Within r2SCAN, Y₄ScNi₂Bi in I4/mcm, no. 140 is found to have a density of 6.18 g/cm³, a cohesive energy of 4.50 eV/atom and a states at Fermi level of 0.87 per eV per atom.
TlLa₅S₈ in I4̄, no. 82 was studied in r2SCAN, where its volume equals 25 Å³ per atom.
Within r2SCAN+U, Sr2CrVO6 in Fm-3m is found to have a magnetic moment of 0.0 μB per atom.
Heusler Ni2MnGe in Fm-3m was studied in r2SCAN+rVV10, where its formation energy equals -0.3 eV per atom.
barium carbonate in P2₁/m, no. 11 was studied in PBE, where its magnetic moment equals 0.0 μB per atom.
Within r2SCAN+rVV10, AgBi₂O₂Br₃ in I4/mmm, no. 139 is found to have a formation energy of -1.1 eV per atom.
Pb₂MnSiO₆ in R3, no. 146 was studied in r2SCAN+U, where its density equals 6.32 g/cm³ and its energy above competing phases equals 47 meV/atom.
Within constrained RPA (on r2SCAN's bands without spin), NaBiCu₂F₈ in I422, no. 97 is found to have a ratio of the cost of moving an electron between two ions to its orbitals' spread by hopping of 14.71, a ratio U/W of the frontier d bands by constrained RPA of 13.32 and a repulsion U in the frontier d bands by constrained RPA of 5.6 eV.
K₅NaP₂ in P6̄m2, no. 187 was studied in GW (G₀W₀@r2SCAN), where its computed band gap equals 1.0 eV.
Within PBE, La3Al2Ge2 in Immm is found to have a largest atomic moment of 0.15 μB, a magnetisation of 0.00 T, a size of the spin polarisation at Fermi level of 0.0 % and a lead of parallel spins over the best other order of -4 meV per magnetic atom.
LuZrAl₂ in R3m, no. 160 was studied in r2SCAN, where its magnetic moment equals 0.0 μB per atom.
LuThBi in P4/nmm, no. 129 was studied in r2SCAN+rVV10 (remark: the magnetic order is undecided), where its magnetic moment equals 0.1 μB per atom.
Within r2SCAN, TlSr4BiCu2O10 in I4/mmm (remark: the magnetic order is undecided) is found to have a magnetic moment of 0.0 μB per atom.
Within r2SCANh, Li₆O₂(O₂) in P3̄m1, no. 164 is found to have a volume of 8 Å³ per atom.
UO₂(OH) in Cm, no. 8 was studied in r2SCAN+rVV10, where its density equals 8.35 g/cm³, its energy above competing phases equals 118 meV/atom and its cohesive energy equals 6.04 eV/atom.
EuIrAl4Si2 in P4/mmm was studied in PBE, where its shear modulus equals 50 GPa and its Young's modulus equals 128 GPa.
Within PBEsol+DMFT at 600 K, paramagnetic, titanium(III) oxyfluoride in Pmmn, no. 59 (double counting: following, kelvin: 600) is found to have a paramagnet's gap by DMFT of 1.9 eV, a paramagnet's largest lasting local moment along one axis by DMFT of 1.0 μB and a largest instantaneous local moment along one axis by DMFT of 1.29 μB.
Within PBE, Ti₆Si₂B in P6̄2m, no. 189 is found to have a volume of 15 Å³ per atom. In experiments on it, the volume is 14.86 Å³/atom (diffraction).
Within r2SCAN, MnCr₂O₅ in C2/c, no. 15 is found to have a volume of 10 Å³ per atom.
Within r2SCAN, LiMnCrF₆ in P3̄1c, no. 163 is found to have a volume of 11 Å³ per atom.
Within r2SCAN+U, MnPa₂O₆ in C2/c, no. 15 is found to have a formation energy of -3.6 eV per atom.
Tl₂Cu₂PdO₄ in I4/mmm, no. 139 was studied in r2SCAN+rVV10, where its spin polarisation of a current along its best direction equals 0.0 %, its largest altermagnetic splitting equals 0.00 eV, its mean altermagnetic splitting equals 0.000 eV and its lead of the best altermagnetic order over the best other equals -0.7 meV per magnetic atom.
Tl₄InAs₃ in Pc, no. 7 was studied in r2SCAN+rVV10, where its volume equals 29 Å³ per atom.
Co₄Te₃Se in Pmm2, no. 25 (double counting: fixed, kelvin: 600) was studied in PBEsol+DMFT at 600 K with a fixed double counting, paramagnetic, where its paramagnet's gap by DMFT equals 0.0 eV, its mass enhancement by DMFT equals 2.3, its electronic heat capacity coefficient γ by DMFT, per formula unit equals 39.1 mJ/(mol K²), its paramagnet's largest lasting local moment along one axis by DMFT equals 0.8 μB and its largest instantaneous local moment along one axis by DMFT equals 1.56 μB.
Ba₂NiCoO₆ in P3̄m1, no. 164 was studied in r2SCAN, where its computed least direct gap equals 0.58 eV.
Within HSE06, C3O3N3Cl3 in R32 is found to have a computed band gap of 4.9 eV.
Within PBE, CrP₂O₆ in I4₁22, no. 98 is found to have a magnetic moment of 0.4 μB per atom.
Within PBE, Mg2SiS4 in I-4 is found to have a formation energy of -1.1 eV per atom.
NaRhP in P4/nmm, no. 129 (no spin) was studied in r2SCAN, where its density equals 4.96 g/cm³, its cohesive energy equals 3.99 eV/atom and its states at Fermi level equals 0.66 per eV per atom.
Within HSE06, K₂Ta₃Cl₉ in C2/m, no. 12 is found to have a computed least direct gap of 1.92 eV.
Within r2SCAN+rVV10, Li₂DyErSe₄ in R3̄m, no. 166 is found to have a formation energy of -2.0 eV per atom.
elpasolite (dipotassium sodium aluminum hexafluoride) (start: r²SCAN) was studied in G₀W₀@r2SCAN, where its least direct gap by G0W0 from r2SCAN equals 12.35 eV and its excess of the least direct gap over the band gap by G0W0 from r2SCAN equals 0.00 eV.